Calculated properties

With r2SCAN, we obtain for B1 cadmium selenide (P = 2 GPa) (remark: doubtful: the average over energy may be far from the value at the Fermi level itself, and can even change the other way) a density of states within about 0.2 eV of the Fermi level of 0.169 states/eV per atom and a mean Fermi velocity of 3.216 10⁵ m/s. With HSE06, we obtain for NbTa2V3C6 (space group P-3m1, #164) a calculated band gap of 0.0 eV. Calculations on Sr2SiF8 (space group C2/m, #12) with r²SCANh yield a calculated band gap of 8.7 eV. With rVV10, we obtain for Ge4S2Se5Te (space group P3m1) a formation energy of -0.1 eV per atom. Calculations on kotulskite (palladium monotelluride) (uniaxial strain ε = -0.75% along [0001]) with r2SCAN yield a density of states within about 0.2 eV of the Fermi level of 0.512 states/eV per atom, an energy relative to the unstrained cell of 0.347 meV/atom and a uniaxial stress, positive in tension of -0.744 GPa. Calculations on L12 Ni3Mn (uniaxial strain ε = +2% along [110]) with HSE06 yield a magnetic moment of 1.5 μB per atom. In experiments on unstrained Ni3Mn (Cu3Au type (L1_2), Pm-3m), the saturation moment per atom is 1.02 μB. With PET-MAD-S 1.6 (machine-learned potential), we obtain for Nb2MoTaTi2C6 (space group C2, #5) ((001) plane strained biaxially by -1%) an energy relative to the unstrained cell of 2.907 meV/atom and a mean in-plane stress, positive in tension of -4.483 GPa. Calculations on Bi2O3 (bismuth oxide) (space group R-3c, #167) with PET-OMAD-S (machine-learned potential) yield a volume of 16 Å³ per atom. Experiment gives Bi2O3 (P-421c) a volume of 16.91 Å³/atom (diffraction).